Simulation summary

Within PET-OMat-S (machine-learned potential), a V_Y^0 center (next to 2 Pt and 2 Se) in Y7Pt2Se2 (space group Imm2) (33-atom cell, chemical potentials of the pure elements) is found to have a ΔE_f of 2.11 eV.

The (11-20) surface of Sc2Pd3Sn2 (space group R3m) (11.3 Å film) was studied in HSE, where its calculated band-gap energy equals 0.00 eV.

Within GGA-PBEsol, a Si_Ga center (site 3 of 4) in In3Ga4P5As2 (space group R3m) (1 of 12 replaced) (remark: doubtful: it relaxed to a cell whose proportions differ from the given one's by over 8%) is found to have a substitution energy of 1.15 eV.

Within r²SCAN, a Hg_Au center in a sheet of SnAu2F8 (1 of 6 replaced) is found to have a M_tot per cell of 1 μB and a largest local magnetic moment (spin contribution) of 0.362 μB.

A (10-10)-oriented surface of Rh2Ni (space group P-3m1) (6.8-Å-thick slab) was studied in MACE-MPA-0 (machine-learned potential), where its surface energy per unit area equals 2.15 J m-2.

Within GGA-PBEsol, a (110)-oriented surface of Cs2KCrBr6 (space group Fm-3m) (15.7-Å-thick slab) is found to have an electron affinity (EA) of 4.10 eV.

Within r²SCAN, a (010)-oriented surface of VNi2Ge (space group P21/m) (5.7-Å-thick slab) is found to have a density of states N(E) averaged over approximately E_F ± 0.2 eV of 0.973 states/eV per atom.

A sheet of Zr2NbSe6 (space group C2/m) (1 layer) was studied in DFT-LDA, where its calculated band-gap energy equals 0.00 eV.

Within r²SCAN, a Zn_Al center in Mn4AlGe (space group Pmc21) (1 of 4 replaced) (remark: doubtful: the cells may differ in a second way, such as a distortion that only some of them made, so their differences needn't come from the stated change) is found to have a lattice parameter a of 4.203 Å, a b of 8.001 Å, a c of 5.080 Å and a relative change in mean atomic volume of 2.191 %.

A Bi_Sb center in La3CSb (space group P63/mmc) (1 of 6 replaced) was studied in r²SCAN, where its lattice parameter a equals 7.110 Å, its c equals 6.259 Å, its mean dopant–neighbour distance over the 12 closest atoms equals 3.676 Å and its relative change in mean atomic volume equals 0.525 %.

Ag2GeS3 (space group Cc) was studied in HSE, where its calculated largest gap near E_F equals 1.570 eV and its calculated ε(lowest unoccupied) − ε(highest occupied) equals 1.570 eV. As measured, Ag2GeS3 (Cmc21) has a band gap of 1.98 eV (optical absorption edge).

Co3Ni8 (space group C2/m) was studied in HSEsol, where its calculated band-gap energy equals 0.00 eV.

Within optPBE-vdW, a Fe_Rh center (site 1 of 4) in Rh8Pt3 (space group C2/m) (1 of 24 replaced) is found to have a density of states N(E) averaged over approximately E_F ± 0.4 eV of 1.480 states/eV per atom, a spin polarization near the Fermi level of 1.93 %, a M_tot per cell of 3.657 μB and a largest local magnetic moment (spin contribution) of 2.993 μB.

A Pb_As center (site 2 of 2) in Nb4AsP3 (space group Pm) (1 of 4 replaced) was studied in HSE (remark: doubtful: the cell isn't fully relaxed), where its calculated ε(lowest unoccupied) − ε(highest occupied) equals 0.000 eV.

Within HSE, a Zn_Cu center in CaCu2O4 (space group Pmna) (1 of 8 replaced) is found to have a calculated largest gap near E_F of 1.629 eV, a calculated ε(lowest unoccupied) − ε(highest occupied) of 1.629 eV, a M_tot per cell of 1 μB and a largest local magnetic moment (spin contribution) of 0.283 μB.

Within HSE, a Te_Ag center (site 1 of 2) in Ag3PSe4 (space group Pmn21) (1 of 12 replaced) is found to have a calculated largest gap near E_F of 1.391 eV and a calculated ε(lowest unoccupied) − ε(highest occupied) of 0.000 eV.

Within r²SCAN, a (10-10)-oriented surface of Zn3SeTe2 (space group P63mc) (3.6-Å-thick slab) is found to have a surface energy per unit area of 0.25 J m-2.

Within revTPSS, the (11-20) surface of Ba2AuO2I (space group R-3m) (4.3 Å film) is found to have an electron affinity (EA) of 1.14 eV.

Within DFT-LDA, P substituting for S (site 1 of 3) in HfPt2S3Se3 (space group P3m1) (1 in 12) (remark: doubtful: the moment doesn't fit the electron count, so bands are partly filled on this k-mesh) is found to have a M_tot per cell of 0.552 μB and a largest local magnetic moment (spin contribution) of 0.087 μB.

Within r²SCAN, a (100)-oriented surface of FeCoPt (space group I4mm) (6.7-Å-thick slab) (remark: doubtful: it includes the strain energy of another functional's geometry) is found to have a surface energy per unit area of 2.19 J m-2.

NiPd3Cu2Sn2 (space group Pmmm) was studied in optB86b-vdW, where its calculated band-gap energy equals 0.00 eV.

A V_Mg^0 center (site 3 of 3) in CaMg6ZnO8 (space group P4/mmm) (32 atoms/cell) was studied in GGA-PBEsol (remark: doubtful: the moment doesn't fit the electron count, so bands are partly filled on this k-mesh), where its M_tot per cell equals 1.778 μB and its largest local magnetic moment (spin contribution) equals 0.160 μB.

OsCl4 (space group Cmmm) was studied in r²SCAN+D3(BJ), where its largest local magnetic moment (spin contribution) equals 1.195 μB.

Hf2Zr10AlGaSb4 (space group Imm2) was studied in PET-OMAD-S (machine-learned potential), where its isotropic aggregate V_S equals 2.412 km/s and its θ_D from elastic constants equals 289.4 K.